DFT results

NiPtSi in I4̄m2, (100) facet, 3.9 Å film
functional: r2SCAN
remark: doubtful: it includes the strain energy of another functional's geometry
surface energy: 1.7 J/m2

AuPd in R3̄m
functional: r²SCAN+rVV10
remark: doubtful
density of states within about 0.4 eV of the Fermi level: 0.583 states/eV per atom

MoNbN₂ in P6̄m2
functional: LDA
density of states within about 0.4 eV of the Fermi level: 0.564 states/eV per atom

TiWO₄ in I4̄m2, (100) facet, 3.9 Å film
functional: PBE
density of states within about 0.2 eV of the Fermi level: 0.518 states/eV per atom

rhombohedral Sn₂K₂O₃
functional: PBE
lattice constant a: 6.141 Å
lattice constant c: 14.44 Å
density: 3.841 g/cm³
mean distance to the nearest neighbour: 2.345 Å
mean distance from K to its 6 nearest neighbours: 3.030 Å
experimental value: a = 6.001, c = 14.327 Å (single crystal, single-crystal X-ray diffraction), density 3.98 g/cm³ (rhombohedral)

rock-salt BiY, neutral interstitial H atom (Hᵢ), 32-atom cell
functional: PW91
density of states within about 0.4 eV of the Fermi level: 0.191 states/eV per atom

WSeTe in P3̄m1
functional: HSE06@PBE
calculated band gap: 1.1 eV

HgZnBiBr in P3m1, (11-20) surface, 9.4 Å film
functional: PBEsol
electron affinity: 4.2 eV

NiTaB₂ in Pnma, (001) facet, 12.2 Å film
functional: r2SCAN
density of states within about 0.2 eV of the Fermi level: 0.459 states/eV per atom

GaInSe₂ in P6₃mc, sheet, 3 layers
functional: LDA
cleavage energy: 0.2 J/m2

HfSiC₂ in R3m, (112̄0) facet, 4.9 Å film
functional: PBEsol
mean distance to the nearest neighbour: 1.922 Å
distance between the film's outermost nuclei: 3.543 Å
shortest distance between two atoms: 1.809 Å

ottemannite Sn2S3 in Pnma, (010) surface, 5.7 Å film
functional: HSE06@PBE
calculated smallest direct gap: 2.435 eV

rock-salt SrSe in Fm3̄m, (110) facet, 6.6 Å film
functional: LAK
electron affinity: 2.5 eV
experimental value: SrSe (Fm-3m): electron affinity 1.77 eV (temperature dependence of conductivity and thermionic emission)

Al₈NiTiPt₂Co₄ in Imm2
functional: vdW-DF-C09
density of states within about 0.4 eV of the Fermi level: 0.530 states/eV per atom
energy of mixing from Co2PtNiAl4 and Co2PtTiAl4 in the Amm2 structure: 1.708 meV/atom

SnGeO₄ in Cmmm
functional: HSE06@PBE
calculated band gap: 2.4 eV

WTe2, sheet
functional: HSEsol
ionization energy: 5.1 eV

InAlN2 in I-42d, neutral N vacancy, 32-atom cell
functional: PBE
remark: doubtful
net spin moment of the cell: 0.459 μB
largest spin moment on one atom: 0.023 μB

Hf₂S₂SeTe in P3m1, neutral native Te interstitial (Teᵢ), 24-atom cell
functional: rVV10
density of states within about 0.4 eV of the Fermi level: 0.191 states/eV per atom

cinnabar HgTe, (101̄0) facet, 11.0 Å film
functional: PET-OMAD-S (machine-learned potential)
surface energy: 0.3 J/m2

GaIn₂Sb₂As in Cm, (010) facet, 9.0 Å film
functional: PBE+D3(BJ)
calculated smallest direct gap: 0.893 eV

wurtzite AlAs in P63mc, (11-20) surface, 6.0 Å film
functional: PBE0@PBE
ionization energy: 6.2 eV
experimental value: AlAs (F-43m): ionisation energy 6 eV

hcp Pd, (0001) facet, 11.4 Å film
functional: LDA
density of states within about 0.2 eV of the Fermi level: 2.321 states/eV per atom

AlCuCo, (100) film, about 7 Å thick, with Ti for the outermost Al
functional: PBE
mean distance to the nearest neighbour: 2.423 Å
height between the outermost atoms: 5.912 Å
distance from a replaced site to the nearest atom of the rest of the film: 2.304 Å

columbite TiO₂, Cl atom occupying an O lattice site (Cl_O), 1 in 16
functional: PBE+U
net spin moment of the cell: 1 μB
largest spin moment on one atom: 0.560 μB